First-principles data

(110) InN surface (F-43m), 8.9 Å slab
functional: HSE06
ionization energy: 5.9 eV

BiSbSeTe2, free-standing 2D crystal
functional: GGA-PBE
remark: doubtful
ionization energy: 5.7 eV

Ni2Cu3 (C2/m)
functional: EAM (force field)
lowest ω_opt(Γ) (< 0 if imaginary): 169.9 cm⁻¹

Hg2AsI (R3m)
functional: GGA-PBEsol
average volume per atom: 33 Å³ per atom

WSSe (Cm), sheet, 2 layers
functional: HSE06@PBE
calculated electronic band gap: 1.6 eV
measured: WSSe (P3m1): optical gap = 1.9 eV (film, 1 layer, 0 K, photoluminescence)

NiCuSe2S2 (P2/m)
functional: SevenNet-l3i5 (machine-learned potential)
formation energy per atom: -0.2 eV per atom

(11-20) B2PSb surface (P3m1), 5.2 Å slab
functional: HSE03
vacuum work function: 5.5 eV

InAlPAs (Pmm2), Mg_Al, sublattice concentration 1/8
functional: r²SCAN
cell parameter a: 4.086 angstrom
b-axis length: 4.113 angstrom
lattice constant c: 5.808 angstrom
⟨d⟩ from the doped site to its 4 NNs: 2.552 angstrom
relative change in volume per atom: 1.014 %

LiPS3 (C2/m), neutral S-on-Li antisite, 30-atom cell, from the pure elements
functional: GGA-PBEsol
remark: doubtful: it includes the strain energy of another functional's geometry
E_form: 3.9 eV

Ti2Ag (I4/mmm)
functional: r²SCAN
electronic DOS in a window of about ±0.4 eV centered on the Fermi energy: 0.681 states/eV per atom

Cd2SeTe (P3m1), (11-20) surface, 4.4 Å film
functional: LDA
electron affinity (EA): 3.7 eV

ordered Mg0.5Cd0.5Te (R3m), vanadium atom occupying a Cd lattice site, sublattice concentration 1/7
functional: WC
remark: doubtful
total spin magnetic moment of the cell: 3 Bohr magnetons
highest spin magnetic moment among all atomic sites: 2.729 Bohr magnetons

SnO2, sheet
functional: LAK
electron affinity (EA): 5.3 eV

FeCo2Ni2, (100)-cut slab, film thickness ~11 Å, plane indexed on the ordered lattice, Mn replacing the outermost Co atoms
functional: r²SCAN
magnetic moment per atom: 1.9 μ_B/atom

RuAg2 (Fm-3m), (111) surface, 10.8 Å film
functional: LDA
magnetic moment per atom: 0.6 μ_B/atom

Sn3SeTe2 (P-3m1), N substituting for Se, 1 in 4
functional: r²SCAN
calculated E_gap (HOMO-LUMO): 0.000 eV

(001) cubic ZrC surface, 9.4 Å slab
functional: optB88-vdW
remark: doubtful: it includes the strain energy of another functional's geometry
surface formation energy: 1.9 J m⁻²
measured: ZrC (Fm-3m): mean surface energy = 0.9 J/m²

TaMoS2Se2 (P-6m2), neutral S vacancy, 24-atom cell, from the pure elements
functional: PET-MAD-S 1.6 (machine-learned potential)
remark: doubtful: it includes the strain energy of another functional's geometry
E_form: 3.4 eV

CaGaN (P4/nmm)
functional: LDA
electronic DOS in a window of about ±0.4 eV centered on the Fermi energy: 0.164 states/eV per atom

ordered AlSe0.5S0.5 (R3m), free-standing 2D crystal, 3 monolayers
functional: PBE+rVV10L
remark: doubtful
ionization energy: 5.6 eV

ZrSnSe4 (C2/m), free-standing 2D crystal, 4 monolayers
functional: PBE+D3(BJ)
electronic DOS in a window of about ±0.2 eV centered on the Fermi energy: 0.256 states/eV per atom

SnGe4C5 (F222)
functional: MACE-MPA-0 (machine-learned potential)
average volume per atom: 13 Å³ per atom

MAX-phase Ti2GaC
functional: LDA
electronic DOS in a window of about ±0.4 eV centered on the Fermi energy: 0.383 states/eV per atom

(110) RuPdZnPb surface (P4mm), 9.1 Å slab
functional: GGA-PBEsol
vacuum work function: 4.4 eV